DFT results

L12 Fe₃Pt in Pm-3m, #221 was studied in GGA-PBEsol, where its volume equals 12.4 Å³ per atom. Experiment gives it a volume of 14.49 Å³/atom (diffraction).
Li₂PbGeS₄ in I-42m, #121 was studied in r²SCAN, where its volume equals 20.9 Å³ per atom.
Within HSE, YZrPd2 in Amm2 is found to have a volume of 20.4 Å³ per atom.
ZrOTe in P4/nmm, #129 was studied in PET-MAD-S 1.6 (machine-learned potential), where its volume equals 20.5 Å³ per atom.
Within PET-OMat-S (machine-learned potential), Cs₂AgIrCl₆ in P-3m1, #164 is found to have a volume of 32.7 Å³ per atom.
Within r2SCAN+D3(BJ)-ATM, pyrochlore cadmium pyrotantalate is found to have a volume of 12.7 Å³ per atom. In experiments on it, the volume is 12.71 Å³/atom (diffraction).
Within r²SCAN, ordered Mo₀.₅W₀.₅V₂ in F-43m, #216 is found to have a volume of 14.1 Å³ per atom.
Ti₂Pd₂Zn₂InAl in P-4m2, #115 was studied in GGA-PBEsol, where its volume equals 15.3 Å³ per atom.
Within SOGGA, TaAgAl in I4mm, #107 is found to have a volume of 16.2 Å³ per atom.
Mo₂CoB₂ in Immm, #71 (under biaxial strain of +1% in the (001) plane) was studied in BEEF-vdW, where its volume equals 10.5 Å³ per atom.
Sc₄PAsBi₂ in P2/m, #10 (under an applied pressure of 1.5 GPa) was studied in r²SCAN, where its volume equals 22.7 Å³ per atom.
Within MACE-MPA-0 (machine-learned potential), BaAg₂SnS₄ in I222, #23 (uniaxial [010] strain of -3.6%) is found to have a volume of 25.6 Å³ per atom. Experiment gives unstrained BaAg2SnS4 (I222) a volume of 24.78 Å³/atom (diffraction).
RuRhInSn in F-43m, #216 was studied in optB88-vdW, where its volume equals 17.5 Å³ per atom.
V₃PdN in Pm-3m, #221 was studied in PET-OMAD-S (machine-learned potential), where its volume equals 11.7 Å³ per atom.
Within r²SCAN, Ti₃In₂Al in P4/mmm, #123 is found to have a volume of 18.0 Å³ per atom.
Within MACE-MPA-0 (machine-learned potential), Mg₄Cd₂TeSe₅ in P1, #1 (uniaxial [001] strain of +2%) is found to have a volume of 29.4 Å³ per atom.
CuYO2 in C2/m was studied in r²SCAN, where its volume equals 15.3 Å³ per atom.
Li₂ZnSiTe₄ in I-42m, #121 was studied in PET-OMAD-S (machine-learned potential), where its volume equals 28.2 Å³ per atom.
Within MACE-MPA-0 (machine-learned potential), IrNiCu in P3m1, #156 is found to have a volume of 12.7 Å³ per atom.
Ag₄Al₃ in Immm, #71 was studied in HISS, where its volume equals 16.6 Å³ per atom.
In₄Al₃P₆As in R3m, #160 was studied in LDA, where its volume equals 23.1 Å³ per atom.
Within HISS, Hg₂Al in P2₁/m, #11 is found to have a volume of 22.0 Å³ per atom.
Fr₂Rb₃KH₆ in Cm, #8 was studied in r²SCAN, where its volume equals 28.6 Å³ per atom.
Within TPSS, Ti₂MoAu in P4/mmm, #123 is found to have a volume of 16.1 Å³ per atom.
NaIn₂GaI₄ in P2/m, #10 (uniaxial [001] strain of +0.75%) was studied in TM (remark: doubtful: the differences between the cells may be largely numerical noise or rounding), where its volume equals 36.8 Å³ per atom.
orthorhombic silicon(IV) sulfide in Ibam, #72 was studied in rev-vdW-DF2, where its volume equals 24.1 Å³ per atom. When it is measured, the volume is 24.65 Å³/atom (diffraction).
Ta₂V₃Mn in R-3m, #166 was studied in PET-OMat-S (machine-learned potential), where its volume equals 14.7 Å³ per atom.
Within HSE, Pt₅Cu in P-62m, #189 is found to have a volume of 14.8 Å³ per atom.
Within GGA-PBEsol, carborundum (SiC) in P3m1, #156 (under biaxial strain of -1.5% in the (11-20) plane) is found to have a volume of 10.1 Å³ per atom. As measured, unstrained SiC (24-layer polytype, R3m) has a volume of 10.37 Å³/atom (diffraction).
Within GGA-PBEsol, Ga₂Al₂PSb₂As in C2, #5 is found to have a volume of 24.9 Å³ per atom.
Cu₂SnBr₆ in R-3, #148 was studied in rVV10, where its volume equals 27.8 Å³ per atom.
MgTlO₆I in P312, #149 (under an applied pressure of 12 GPa) was studied in r2SCAN+rVV10, where its volume equals 11.1 Å³ per atom.